potassium beryllium antimonide (KBe4Sb3) in P4/mmm by MS0 => heat of formation 0.07 eV atom⁻¹
MgHg2ZnSe4 in R3m by r2SCAN+SOC => volume per atom 26.8 Å3/atom
Nb3Ru6InGa2 in Immm by r²SCAN => D(E) averaged from about 0.4 eV below to about 0.4 eV above EF 0.135 states/eV per atom, highest Gamma-point phonon wavenumber of the calculated cell 247.1 cm⁻¹, energy relative to the composition-weighted average of NbRu2Ga and NbRu2In in their Fm-3m forms 9.196 meV per atom
AgAlSe2 in P3m1, +0.75% uniaxial strain along [1-100] by CHGNet 0.3.0 (machine-learned potential) => volume per atom 22.2 Å3/atom; vs experimental value: unstrained AgAlSe2 (I-42d): volume = 23.83 Å³/atom (diffraction)
MoSSe in Cm, biaxially strained by +2.25% in the (100) plane by HISS+SOC => calculated Eg 0.95 eV; vs experimental value: MoSSe (P3m1): optical gap = 1.68 eV (film, 1 layer, photoluminescence)
intermetallic BaPt3Ag2 in P6/mmm by GGA-PBEsol => D(E) averaged from about 0.2 eV below to about 0.2 eV above EF 0.353 states/eV per atom
cadmium mercury zinc sulfide (Cd2HgZn2S5) in R3m by HISS => calculated lowest direct bandgap 2.168 eV, hole conductivity effective mass (directional harmonic mean) 0.504 m₀
RbIBr2 in R-3m by LDA => heat of formation -1.23 eV atom⁻¹
PbLi2GeCl6 in R3 by EV93 => hole conductivity effective mass (directional harmonic mean) 3.387 m₀
intermetallic YScNi4Ga2 in P-6m2 by GGA-PBEsol => heat of formation -0.58 eV atom⁻¹
indium aluminum antimonide (In5AlSb6) in P-4m2 by TPSSh => calculated Eg 0.54 eV
intermetallic Ti4NiZn in P4/mmm by PET-OMat-S (machine-learned potential) => C44 85.69 GPa, ν_VRH 0.317, longitudinal wave velocity of the polycrystalline aggregate 5.682 km s⁻¹, aggregate shear-wave velocity VS 2.943 km s⁻¹, elastic-constant Debye temperature TD 393.5 K
ZnCuP in P-62m by PET-OMAD-S (machine-learned potential) => volume per atom 13.6 Å3/atom
intermetallic Be2Cu in Fd-3m by SCAN => volume per atom 8.8 Å3/atom
lutetium aluminum oxide (Lu6Al2O) in Fm-3m by TM => heat of formation -0.81 eV atom⁻¹
BaMg2O3 in Immm, -1.5% biaxial strain in the (010) plane by HSE => calculated lowest direct bandgap 5.012 eV
1T-germanium diiodide, biaxially strained by +0.75% in the (0001) plane by r2SCAN+rVV10 => lattice parameter a 4.256 angstrom, lattice parameter c 6.854 angstrom, crystal density 5.042 g/cm³, average distance from each atom to its closest neighbor 3.007 angstrom, distance from germanium to the closest atom in its first coordination shell 3.007 angstrom, longest Ge bond length in the first coordination shell 3.007 angstrom; vs experimental value: unstrained GeI2 (CdI2 type, P-3m1): a = 4.249 Å
calcium strontium zirconium oxide (Ca2SrZr2O7) in I4/mmm by GGA-PBEsol => electron effective mass m* 0.51 m₀
intermetallic Cu2AgAu in P2/m by GGA-PBEsol => compression modulus 153 GPa
LaSrPSe in R3m by r²SCAN => electron effective mass m* 0.39 m₀
BAlAs2 in Pmm2, -3% biaxial strain in the (001) plane by PET-OMat-S+D3(BJ) (machine-learned potential) => volume per atom 17.2 Å3/atom
Ni7Zn in Fm-3m by r²SCAN => crystal density 9.204 g/cm³, average distance from each atom to its closest neighbor 2.477 angstrom, lattice parameter a 7.005 angstrom, average distance from the Zn site to its 12 nearest neighbors 2.477 angstrom
scandium indium aluminum nitride (ScInAl2N4) in R3m, biaxially strained by +1% in the (0001) plane by GAM => elastic strain energy 2.611 meV per atom, ⟨σ∥⟩ (tension positive) 4.470 GPa
beryllium lead tin telluride (BePb2SnTe4) in P2/m by r²SCAN => average distance from the Be site to its 6 nearest neighbors 2.887 angstrom
Ti2Sr2Ba2Te7Se in P1, at 6 gigapascals by optB88-vdW => calculated Eg 0.37 eV
tetragonal CuSrO2, biaxially strained by +0.8% in the (001) plane by GGA-PBEsol (remark: without LO-TO splitting) => highest optical phonon frequency at Γ 490 cm⁻¹; vs experimental value: unstrained CuSrO2 (Cmcm): highest zone-centre phonon = 580 cm⁻¹ (single crystal, polarized far-infrared reflectivity fit)
RbK4CuO2Se in P4/mmm by MACE-MPA-0 (machine-learned potential) (remark: without LO-TO splitting) => highest optical phonon frequency at Γ 628 cm⁻¹
MoZnCdMgO6 in R3 by GGA-PBEsol => volume per atom 11.2 Å3/atom
InSbO3 in R3m by GGA-PBEsol => C13 39.91 GPa, C33 94.48 GPa, C44 17.16 GPa, ν_VRH 0.356, longitudinal wave velocity of the polycrystalline aggregate 4.344 km s⁻¹, aggregate shear-wave velocity VS 2.053 km s⁻¹
BaAuSn in P-6m2 by MS2 => D(E) averaged from about 0.2 eV below to about 0.2 eV above EF 0.642 states/eV per atom, ⟨vF⟩ 4.545 10⁵ m/s
barium calcium oxide (BaCaO2) in P6_3/mmc by GGA-PBEsol => hole conductivity effective mass (directional harmonic mean) 0.816 m₀, Hill-averaged shear modulus GH 48.97 GPa, E_Hill 124.8 GPa, C11 153.8 GPa, C12 65.96 GPa
strontium cobalt phosphide (SrCo2P2) in P3_221 by HSE => heat of formation -0.61 eV atom⁻¹